First-principles data

Formula	Symmetry	Case	Method	Remark	Result	measured
NiPtSi2	Pmc21, no. 26	-	DFT-PBE	-	volume 14 Å³/atom	-
ordered ZnS0.75Te0.25	P3m1, no. 156	-	DFT-PBEsol	-	lattice constant a 3.913 Å; lattice constant c 12.84 Å; density 4.734 g/cm³; mean distance to the nearest neighbour 2.351 Å	-
CuAu-ordered In0.5Ga0.5P	P-4m2, no. 115	-	rSCAN	-	computed band gap 1.4 eV	In0.5Ga0.5P (alloy, F-43m): band gap 1.9 eV (295 K)
LiCu4PAs2	P4/mmm	-	DFT-PBEsol	-	lattice constant a 3.783 Å; lattice constant c 10.66 Å; density 4.811 g/cm³; mean distance to the nearest neighbour 2.367 Å; shortest distance from As to its first shell of neighbours 2.415 Å; longest distance from As to its first shell of neighbours 2.472 Å	-
ScIn3O6	R3, no. 146	on the lattice of In3GaO6	revPBE	doubtful	hole mass (harmonic mean over directions) 2.018 m_e	-
NiRuGe4	R-3m, no. 166	-	SevenNet-l3i5 (machine-learned potential)	-	lowest optical phonon at the zone centre (negative if imaginary) 27.37 cm⁻¹	-
LiV2O4	Fd-3m	-4.5% uniaxial strain along [001]	DFT (LDA)	-	magnetic moment 0.3 μB/atom	-
CoPtO2	R-3m, no. 166	-3% uniaxial strain along [11-20]	DFT-PBEsol	doubtful	energy relative to the unstrained cell 8.883 meV/atom	-
NiRuSi4	R-3m, no. 166	-	DFT-PBE	-	formation energy -0.3 eV/atom	-
BSb	P-6m2, no. 187	-	rev-vdW-DF2	-	formation energy 0.9 eV/atom	-
PbTeO3	P21/m, no. 11	-	WC	-	computed smallest direct gap 2.460 eV	-
GeBi2Sb2S7	P-3m1	-	HSE06@PBE	-	computed smallest direct gap 0.857 eV	-
ordered Mg0.4Zn0.6O	Imm2, no. 44	-	DFT-PBEsol	-	hole mass (harmonic mean over directions) 1.207 m_e	-
K2NiF4-type MoSr2O4	-	-	DFT-PBEsol	-	volume 14 Å³/atom	-
AlBN2	Pmm2	at 3 GPa	r²SCAN+rVV10	-	volume 10 Å³/atom	-
AlSc2In3N6	P31m, no. 157	-	DFT (LDA)	-	electron effective mass 0.22 m_e	-
ScB5N6	R32, no. 155	at 1 GPa	PET-MAD-S 1.6+D3(BJ) (machine-learned potential)	-	volume 9 Å³/atom	-
TaGaO4	C2, no. 5	-	TPSS	doubtful	hole mass (harmonic mean over directions) 5.104 m_e	-
Ag2BaS2	P-3m1, no. 164	+3% biaxial strain in the (10-10) plane	DFT-PBEsol	-	energy relative to the unstrained cell 13.07 meV/atom; mean in-plane stress, positive in tension 2.923 GPa	-
TiMoN2	P-6m2	at 3 GPa	DFT-PBEsol	without LO-TO splitting	highest zone-center phonon 621 cm-1	-
antifluorite PbMg2	-	-	DFT-PBE	-	lattice constant a 6.915 Å; density 5.138 g/cm³; mean distance to the nearest neighbour 2.994 Å	a = 6.81 Å (anti-fluorite, 298 K), density 5.1 g/cm³ (antifluorite)
HgFeAl4Se8	F-43m	-	DFT (LDA)	doubtful: it includes the strain energy of another functional's geometry	formation energy -0.6 eV/atom	-
ZnCaO2	R-3m, no. 166	-	MACE-MPA-0 (machine-learned potential)	-	formation energy -2.2 eV/atom	-
SnCuO2	P4/nmm, no. 129	-	rev-vdW-DF2	-	density of states within about 0.2 eV of the Fermi level 0.380 states/eV per atom	-
Hf5TaN6	P2/m	-	DFT-PBEsol	-	formation energy -1.8 eV/atom	-
ordered CoGe0.5Si0.5	P21, no. 4	+1.5% uniaxial strain along [100], other dimensions held	DFT-r2SCAN	-	energy relative to the unstrained cell 2.480 meV/atom; uniaxial stress, positive in tension 4.696 GPa	-
ZnNi2Fe	Pmmm, no. 47	-	DFT-PBE	-	volume 12 Å³/atom	-
AlB3N4	Imm2	at 3 GPa	GFN1-xTB (tight binding)	-	electron effective mass 0.75 m_e	-
anatase TiO2	I41/amd	-	Buckingham (force field)	-	volume 11 Å³/atom	volume 11.37 Å³/atom (298 K, diffraction)
Ni2TbB2	C2/c, no. 15	-	DFT-PBE	-	lattice constant a 8.408 Å; lattice constant b 5.294 Å; lattice constant c 6.847 Å; β of the conventional cell 126.9 °	a = 8.389, b = 5.245, c = 6.89 Å (diffraction, on the paper's own axes)
TiSiO4	Imm2	at 7.5 GPa	DFT-r2SCAN	doubtful	hole mass (harmonic mean over directions) 1.795 m_e	-
HfTi4N5	R-3m	+2% biaxial strain in the (0001) plane	PET-OMAD-S (machine-learned potential)	-	volume 10 Å³/atom	-